At the GGA-PBEsol level, AlScPAs (R3m) shows a cell volume per atom of 24.1 A^3/atom. At the BLYP level, Li2Cs2SSe (P4mm) shows a cell volume per atom of 29.9 A^3/atom. According to GGA-PBEsol, ordered Na1.25Li0.75O (P-43m) has a cell volume per atom of 12.1 A^3/atom. At the r2SCAN+D3(BJ)-ATM level, MoTa3 (Cmmm) shows a cell volume per atom of 17.2 A^3/atom. According to GGA-PBEsol, Pd4Se (P-42_1c) (+3.6% uniaxial strain parallel to [001]) has a cell volume per atom of 15.4 A^3/atom. At the optB88-vdW level, TaVGe4 (C2/m) (pressure: 20 GPa) shows a cell volume per atom of 14.3 A^3/atom. According to GGA-PBEsol, HfGe (Pnma) has a cell volume per atom of 17.8 A^3/atom. According to r²SCAN, Bi2CeLi3 (P-3m1) has a cell volume per atom of 24.2 A^3/atom. In the lab, Bi2CeLi3 (P-3m1) shows a volume of 23.63 Å³/atom (200 K, diffraction). According to rVV10, Sn2TiS6 (P-31m) has a cell volume per atom of 22.5 A^3/atom. At the r²SCAN level, WCaSr2O6 (C2/m) shows a cell volume per atom of 13.9 A^3/atom. In the lab, WCaSr2O6 (P21/c) shows a volume of 13.84 Å³/atom (293 K, diffraction). According to MACE-MPA-0 (machine-learned potential), NaRbSe (P4/nmm) has a cell volume per atom of 31.8 A^3/atom. According to GFN1-xTB (tight binding), Mo3S4SeTe (Cm) (remark: doubtful: it relaxed to a cell whose proportions differ from the given one's by over 8%) has a cell volume per atom of 18.5 A^3/atom.